Sr$_{2}$ZrSnO$_{6}$ (P4/m, #83), -0.5% (110) biaxial strain by PET-OMat-S (machine-learned potential) => volume 13.9 Å³ per atom
OsIrTe$_{4}$ (P2/m, #10) by DFT (PBE) => density of states within about 0.2 eV of the Fermi level 0.913 states/eV per atom
Ga6Al2TeSe7 (P3m1), +0.5% biaxial strain in the (10-10) plane by PBE+D3(BJ) => hole mass (harmonic mean over directions) 0.273 m_e, energy relative to the unstrained cell 0.169 meV/atom, mean in-plane stress, positive in tension 0.331 GPa
WC-type niobium(III) nitride, -0.5% (0001) biaxial strain by DFT (PBE) (remark: without LO-TO splitting) => highest zone-center phonon frequency 526 cm⁻¹
GaAl$_{2}$N$_{3}$ (P3m1, #156) by hybrid DFT (HSE06) => calculated smallest direct gap 4.327 eV [observed: GaAl2N3 (alloy, P63mc): band gap = 4.87 eV (film, optical transmittance and reflectance)]
germanium(II) selenide, free-standing 2D crystal by AM05 => calculated band gap 1.19 eV
In4AlP3Sb2 (R3m) by PET-OMat-S (machine-learned potential) => shear modulus (Hill average) 23.72 GPa, Young's modulus (Hill average) 61.21 GPa, elastic constant C11 80.21 GPa, elastic constant C12 31.20 GPa, elastic constant C13 29.61 GPa, elastic constant C33 98.12 GPa
TiPtSe$_{4}$ (P2/m, #10) by rev-vdW-DF2 => density of states within about 0.2 eV of the Fermi level 0.336 states/eV per atom
PdNi$_{3}$ (Cmmm, #65) by EAM (force field) => lowest optical phonon at the zone centre (negative if imaginary) 92.77 cm⁻¹
TaNb$_{2}$VO$_{10}$ (Amm2, #38) by DFT (PBE) => formation energy -2.56 eV per atom
Al$_{4}$Ga$_{4}$P$_{5}$As$_{3}$ (Cm, #8) by PET-OMat-S (machine-learned potential) (remark: without LO-TO splitting) => highest zone-center phonon frequency 415 cm⁻¹
In3AsSb2 (Imm2), +1.5% uniaxial strain along [100] by DFT (PBE) => lowest optical phonon at the zone centre (negative if imaginary) 40.35 cm⁻¹
ZnBa2Ca2Pd3O8 (P4/mmm) by MACE-MPA-0 (machine-learned potential) => volume 15.9 Å³ per atom
AlGaN$_{2}$ (P-6m2, #187) by PBE+D3(BJ) => calculated smallest direct gap 1.888 eV
Pb3S2Se (P-3m1), +1.5% uniaxial strain along [11-20] by DFT (PBEsol) => lattice constant a 4.224 Å, lattice constant c 20.56 Å, density 7.923 g/cm³, mean distance to the nearest neighbour 2.973 Å, shortest distance from Pb to its first shell of neighbours 2.950 Å, longest distance from Pb to its first shell of neighbours 3.044 Å
beta-trisilicon tetranitride, initial structure: P63 by DFT (PBE) (remark: doubtful: it includes the strain energy of another functional's geometry) => formation energy -1.09 eV per atom [observed: formation enthalpy = -828 kJ/mol (powder, 298.15 K, fluorine combustion calorimetry)]
boron nitride (P-6m2, #187) by GFN1-xTB (tight binding) => elastic constant C44 0.39 GPa, Poisson's ratio (Hill average) 0.241 [observed: BN (cubic, F-43m): Poisson's ratio = 0.15]
alpha-ThSi2-type strontium disilicide, uniaxial [001] strain of +1.2% by CHGNet 0.3.0 (machine-learned potential) => energy relative to the unstrained cell 0.369 meV/atom, uniaxial stress, positive in tension 0.416 GPa
MgCd$_{5}$Se$_{6}$ (P3m1, #156) by PBE+D3(BJ) => calculated band gap 0.85 eV
Cd$_{2}$SeTe (R-3m, #166) by DFT (PBE) => volume 26.2 Å³ per atom
8H-zinc monosulfide by GLLB-SC => mean electron effective mass 0.21 electron masses [observed: ZnS (phase not stated): electron mass = 0.28 m_e (at Γ)]
HfZrTi$_{2}$O$_{8}$ (Pm, #6) by DFT (PBEsol) (remark: doubtful) => hole mass (harmonic mean over directions) 1.199 m_e
KAgGeS$_{3}$ (P2$_{1}$, #4) by DFT (PBE) => mean electron effective mass 0.42 electron masses
Zn$_{5}$Se$_{4}$Te (I-4m2, #119), sheared by +3% between the [110] and [001] axes by Stillinger-Weber (force field) => energy relative to the unstrained cell 2.161 meV/atom, shear stress 0.973 GPa